DFT results

compound  symmetry  case  theory  remark  ΔH$_{f}$ [eV atom⁻¹]  measured
ScAlO3  R32  -  DFT (PBEsol)  doubtful: it includes the strain energy of another functional's geometry  -3.3  -
Sr2ZrTiO6  I4/m  -  DFT (PBE)  doubtful: it includes the strain energy of another functional's geometry  -3.3  -
Ge4SSeTe2  Pm  -  rev-vdW-DF2  -  -0.2  -
Ni3Sn4  C2/m  -  DFT (LDA)  doubtful: it includes the strain energy of another functional's geometry  -0.1  formation enthalpy -168 kJ/mol (solution calorimetry in liquid tin)
Ni2Pt4Ge3  Amm2  -  DFT (r2SCAN)  doubtful: it includes the strain energy of another functional's geometry  -0.3  -
MnCdV$_{2}$O$_{7}$  C2  -  DFT (r2SCAN)  -  -2.3  -
In$_{2}$Ga$_{2}$SSe$_{3}$  Cm  2D sheet, 1-layer  PBE+rVV10L  doubtful: it includes the strain energy of another functional's geometry  -0.5  -
Cr2I5Br  -  sheet  DFT (r2SCAN)  doubtful: it includes the strain energy of another functional's geometry  -0.9  -
WMoS2Te2  Cm  -  DFT (LDA)  doubtful: it includes the strain energy of another functional's geometry  -0.6  -
Nb$_{2}$VSn  Ama2  -  DFT (PBE)  -  -0.1  -
NiAs-type SnCu  P6$_{3}$/mmc  -  DFT (PBEsol)  -  -0.1  -
Sn8Se5S3  Cm  -  MACE-MPA-0 (machine-learned potential)  doubtful: it includes the strain energy of another functional's geometry  -0.4  -
K$_{3}$RbSeS$_{4}$  R3m  -  DFT (PBE)  -  -0.7  -
Sn2PtS3Se3  Cm  sheet, 1 layer  rVV10  -  -0.3  -
VSn$_{3}$O$_{8}$  Immm  -  DFT (PBEsol)  -  -1.9  -
romarchite (tin monoxide)  -  2D sheet, 1-layer  optB88-vdW  -  -1.3  -
HfSnS$_{3}$Se  Cm  -  PET-OMAD-S (machine-learned potential)  doubtful: it includes the strain energy of another functional's geometry  -0.9  -
luzonite-type AlGa$_{3}$As$_{4}$  -  -  DFT (PBEsol)  -  -0.3  -
CaMg2Bi2  P-3m1  -  DFT (PBE)  -  -0.6  -
Ag$_{2}$As$_{2}$S$_{3}$TeSe$_{2}$  Cm  -  DFT (LDA)  -  0.0  -
bismuth telluride (Bi$_{2}$Te$_{3}$)  R-3m  2D sheet, 1-layer  DFT (PBE)  doubtful: it includes the strain energy of another functional's geometry  -0.2  -
Co3HfNiSi4Zr  P2, No. 3  -  MACE-MPA-0 (machine-learned potential)  -  -0.8  -
Pt2S2SeTe  P3m1  sheet, 1 layer  DFT (LDA)  doubtful: it includes the strain energy of another functional's geometry  -0.3  -
MoSSe  Cm  sheet, 1 layer  PBE+D3(BJ)  -  -0.7  -
Ca$_{6}$SnGeO$_{2}$  Fm-3m  -  PBE+D2  doubtful: it includes the strain energy of another functional's geometry  -1.8  -
ScAl$_{2}$Ru$_{3}$  P-3m1  -  DFT (PBEsol)  doubtful: it includes the strain energy of another functional's geometry  -0.6  -
Ti$_{2}$Sn$_{2}$S$_{4}$TeSe$_{3}$  -  2D sheet  r2SCAN+D3(BJ)-ATM  -  -0.8  -
calcium digermanide (CaGe$_{2}$)  P-3m1  -  DFT (PBEsol)  doubtful: it includes the strain energy of another functional's geometry  -0.5  -
SnGe$_{4}$C  Cm  -  DFT (PBEsol)  -  0.4  -
Cs$_{3}$BiAs$_{2}$F$_{18}$  P-3  -  PET-MAD-S 1.6 (machine-learned potential)  -  -2.6  -
HfTi$_{2}$VO$_{8}$  P-1  -  DFT (PBEsol)  -  -3.0  -
K6Au2Si3Ge5  Pm  -  WC  doubtful: it includes the strain energy of another functional's geometry  -0.2  -